Simulation summary

r²SCAN gives Zn$_{3}$BeSe$_{4}$ in I$\bar{4}$2m a bulk modulus of 69 GPa.
r²SCAN gives Gd$_{2}$Ni$_{2}$Al in Immm a bulk modulus of 91 GPa.
r²SCAN gives Hf3Zr2Si4 in P21/c a bulk modulus of 149 GPa.
r²SCAN+D4 gives Nd$_{3}$NSe$_{3}$ in Pnma a bulk modulus of 59 GPa.
r²SCAN+rVV10 gives KTl(CN)$_{4}$ in I4$_{1}$/a a bulk modulus of 14 GPa.
r²SCAN gives CsPtGe in Cmce a bulk modulus of 41 GPa.
r²SCAN gives LiLaBi$_{2}$ in P4/nmm a bulk modulus of 43 GPa.
r²SCAN gives Li$_{2}$AgGa$_{2}$ in R$\bar{3}$m a bulk modulus of 58 GPa.
r²SCAN predicts that ScMn$_{4}$Al$_{8}$ in I4/mmm has a bulk modulus of 99 GPa.
r²SCAN gives Gd3Pd2 in Pbam a bulk modulus of 72 GPa.
r²SCAN predicts that Pt$_{3}$Te$_{2}$ in R32 has a bulk modulus of 118 GPa.
r²SCAN gives CoNb$_{4}$S$_{8}$ in P6$_{3}$/mmc a bulk modulus of 77 GPa.
r²SCAN predicts that ordered Sn$_{0.5}$Si$_{0.5}$Se$_{2}$ in I$\bar{4}$ has a bulk modulus of 18 GPa.
r²SCAN+U+rVV10 gives Na3Fe5O9 in C2/c a bulk modulus of 97 GPa.
GGA-PBEsol gives HfPtSi in Pnma a bulk modulus of 208 GPa.
r²SCAN predicts that CaRh$_{6}$GeP$_{3}$ in P$\bar{6}$m2 has a bulk modulus of 204 GPa.
GGA-PBEsol gives δ′-NbN in P63/mmc a bulk modulus of 343 GPa. In the lab, NbN (hexagonal epsilon-NbN, P63/mmc) shows a bulk modulus of 360 GPa (powder, synchrotron XRD in diamond-anvil cell).
r²SCAN+rVV10 gives SrNiSn$_{4}$ in Cmcm a bulk modulus of 61 GPa.
r²SCAN gives Mg$_{3}$BeTe$_{4}$ in P$\bar{4}$3m a bulk modulus of 42 GPa.
r²SCAN predicts that Ag$_{3}$SbS$_{4}$ in Pmn2$_{1}$ has a bulk modulus of 51 GPa.
r²SCAN+U predicts that ZnO has a bulk modulus of 150 GPa. In the lab, it shows a bulk modulus of 144 GPa (wurtzite (B4), ultrasonic pulse technique).
r²SCAN gives Ba3Hg8Sn3 in Immm a bulk modulus of 41 GPa.
r²SCAN gives PtTa$_{11}$N$_{12}$ in R32 a bulk modulus of 341 GPa.
r²SCAN+rVV10 gives La$_{2}$SbBr$_{2}$ in R$\bar{3}$m a bulk modulus of 26 GPa.
r²SCAN+rVV10 gives Sc$_{5}$AsTe$_{5}$ in C2/m a bulk modulus of 61 GPa.
r²SCAN predicts that UMg$_{3}$Ir$_{4}$ in P4/mmm has a bulk modulus of 162 GPa.
r²SCAN predicts that Sc3In2Te6 in C2/m has a bulk modulus of 33 GPa.
r²SCAN gives Nb3W2Mo4 in I4/mmm a bulk modulus of 249 GPa.
r²SCAN+D4 predicts that Ta$_{5}$Se$_{2}$ in I4/mmm has a bulk modulus of 81 GPa.
r²SCAN+rVV10 gives NaSbTe$_{2}$ in R$\bar{3}$m a bulk modulus of 34 GPa.
r²SCAN+U predicts that Fe$_{7}$Sc(PO$_{4}$)$_{8}$ in P1 has a bulk modulus of 6 GPa.
r²SCAN+rVV10 predicts that Hf3Te2 in I4/mmm has a bulk modulus of 56 GPa.